First-principles data

We ran r2SCAN meta-GGA on Li3SbS4 (space group I4/mmm) and found that its mean atomic volume is 17.6 Å³ per atom.
We ran DFT (PBEsol) on Cd₂CrAl₃O₈ (space group R-3m, no. 166) and found that its computed energy band gap is 1.32 eV.
We ran r2SCAN meta-GGA on Na₄TaNb₃N₈ (space group P-4, no. 81) and found that its mean atomic volume is 15.6 Å³ per atom.
We ran PET-MAD-S 1.6 (machine-learned potential) on Ag₅Zn₃ (space group P4/mmm, no. 123) and found that its lowest q = 0 optical phonon frequency ν_opt (minus sign if imaginary) is 42.80 cm^-1.
When C₄N₅S₃ (space group P-1, no. 2) (at p = 2 GPa) is calculated with HSE06+D3(BJ), the mean atomic volume is 12.3 Å³ per atom. Experimentally, C4N5S3 (P-1) at ambient pressure has a volume of 13.91 Å³/atom (293 K, diffraction).
When Ti₂Rh₈Zn₃InGa₂ (space group I4/mmm, no. 139) is calculated with WC, the DOS within ~0.4 eV of EF is 0.262 states/eV per atom.
We ran r2SCAN+D3(BJ) on C₄Cl₂F₆Te (space group C2/c, no. 15) and found that its cell parameter a is 9.492 Å, its b lattice parameter is 10.87 Å, its c is 8.948 Å, its mass per unit volume is 2.707 g/cm3, its mean nearest-neighbour (NN) spacing is 1.562 Å and its β angle of the conventional unit cell is 106.6 deg.
We ran DFT (PBEsol) on La₂MnCo₃As₄ (space group P-4m2, no. 115) and found that its formation energy per atom is -0.78 eV/atom.
When FeCo₃B₂ (space group Fmm2, no. 42) is calculated with r2SCAN meta-GGA, the mean atomic volume is 8.7 Å³ per atom.
We ran MS-B86bl on WCo₃Si₅ (space group I-4m2, no. 119) (ε_biax = -0.8% in the (001) plane) and found that its DOS within ~0.2 eV of EF is 0.265 states/eV per atom.
When Nb₂MoReSe₈ (space group P3m1, no. 156) (ε_biax = -2% in the (0001) plane) is calculated with HSE06 hybrid DFT, the DOS within ~0.4 eV of EF is 0.446 states/eV per atom.
We ran r2SCAN+D3(BJ) on W2Re2S5Te3 (space group P3m1) and found that its cell parameter a is 3.235 Å, its c is 26.43 Å, its mass per unit volume is 8.894 g/cm3, its mean nearest-neighbour (NN) spacing is 2.508 Å, its shortest Te–neighbor distance in the first coordination shell is 2.698 Å and its largest Te–ligand distance in the first coordination shell is 2.779 Å.
When Ba₅Cd (space group C2/m, no. 12) is calculated with SOGGA, the mean atomic volume is 49.8 Å³ per atom.
We ran SevenNet-0 (machine-learned potential) on YRh2InGe (space group P4/nmm) and found that its Hill-averaged shear modulus GH is 10.64 GPa, its aggregate Young's modulus Y (VRH) is 31.03 GPa, its C11 is 130.6 GPa, its C12 is 117.3 GPa, its C13 is 113.1 GPa and its C33 is 185.2 GPa.
We ran HSE06 hybrid DFT on NbMo₂Te₆ (space group C2/m, no. 12) (remark: doubtful: it includes the strain energy of another functional's geometry) and found that its formation energy per atom is -0.27 eV/atom.
We ran DFT (PBEsol) on Cs3AuGe4 (space group Pmmn) (-1.5% uniaxial strain along [010], other dimensions held) (remark: doubtful) and found that its directional harmonic mean hole mass ⟨1/mh*⟩⁻¹ is 0.406 mₑ.
We ran PET-OMAD-S (machine-learned potential) on Cs₂SiH₆ (space group Fm-3m, no. 225) (uniaxial [001] strain of +1%) and found that its strain-induced change in total energy is 0.091 meV atom⁻¹ and its uniaxial tensile stress (negative in compression) is 0.187 GPa.
When Ge₂SnSSe₂ (space group P-3m1, no. 164) is calculated with PET-MAD-S 1.6 (machine-learned potential), the C44 is 49.86 GPa, the Poisson's ratio (Voigt–Reuss–Hill average) is 0.253, the vL (polycrystal) is 4.338 km s⁻¹, the isotropic aggregate VS is 2.494 km s⁻¹ and the Debye temperature from elastic constants is 289.3 K.
When α-trizinc diphosphide (space group P4₂/nmc, no. 137) is calculated with DFT (PBEsol), the cell parameter a is 7.969 Å, the c is 11.22 Å, the mass per unit volume is 4.810 g/cm3 and the mean nearest-neighbour (NN) spacing is 2.339 Å. As measured, it has a = 8.113, c = 11.47 Å (tetragonal, Zn3P2 type (D5_9), single crystal, single-crystal X-ray diffraction) and a density of 4.55 g/cm³ (tetragonal, 286 K).
We ran DFT (PBEsol) on Co₄Mn₃ (space group R-3m, no. 166) and found that its mean atomic volume is 10.1 Å³ per atom.
When CuCd2InSe4 (space group I-42m) is calculated with HSE12s, the computed energy band gap is 1.21 eV. In experiments on CuCd2InSe4 (alloy, F-43m), the band gap is 1.05 eV.
When Pb2STe (space group C2/m) is calculated with PET-OMat-S (machine-learned potential), the energy per atom referenced to the C2/m atomic arrangement is -11.88 meV atom⁻¹.
We ran r2SCAN meta-GGA on LaPt₄CuGa₂ (space group C2/m, no. 12) and found that its shortest La–neighbor distance in the first coordination shell is 3.121 Å and its largest La–ligand distance in the first coordination shell is 3.121 Å.
When β-tungsten silicide (uniaxial [1-100] strain of +1.6%) is calculated with r2SCAN meta-GGA, the strain-induced change in total energy is 4.060 meV atom⁻¹ and the uniaxial tensile stress (negative in compression) is 6.012 GPa.